Computed values

compound & symmetry & system & theory & remark & result & experiment \\
\hline
TiVAs$_{2}$ & Pmc2$_{1}$ & - & PBEsol+DMFT & - & largest screened d-shell local moment in the paramagnetic phase 0.895 μ_B; largest instantaneous d-shell magnetic moment 2.074 μ_B; quasiparticle mass renormalization 1.845 & - \\
Ba2SnTe3 & C2/c & +1.5% biaxial strain in the (001) plane & DFT (r2SCAN) & doubtful & harmonic mean of the directional hole effective masses 1.080 mₑ & - \\
Cd$_{3}$Hf$_{5}$ & P4/mmm & - & N12 & - & calculated energy gap 0.00 eV & - \\
MoV$_{2}$O$_{8}$ & P1 & Cm-ordered & DFT-PBEsol & - & cell volume per atom 12.8 Å³/atom & MoV2O8 (Cmm2): volume = 13.18 Å³/atom (diffraction) \\
Cd$_{2}$Pb$_{3}$S$_{5}$ & I4/mmm & biaxial ε$_{∥}$ = -0.75%, (100) plane & HISS+SOC & - & average electron effective mass 0.22 mₑ & - \\
Pb$_{4}$Au$_{2}$La$_{3}$ & C2/m & - & DFT (LDA) & - & density of states within about 0.2 eV of the Fermi energy 0.481 states/eV per atom & - \\
Ag$_{2}$CaS$_{2}$ & P$\bar{3}$m1 & external pressure of 5 GPa & HSE03 & - & calculated direct band gap 1.772 eV; harmonic mean of the directional hole effective masses 0.459 mₑ; median of the optical transition energies 6.311 eV & - \\
TiLa$_{3}$O$_{4}$Cl$_{5}$ & Pnma & biaxial ε$_{∥}$ = -3%, (100) plane & hybrid DFT (HSE06) & - & calculated direct band gap 5.197 eV; harmonic mean of the directional hole effective masses 0.902 mₑ; elastic strain energy 14.30 meV/atom; mean in-plane stress σ$_{∥}$ (positive = tensile) -4.036 GPa & - \\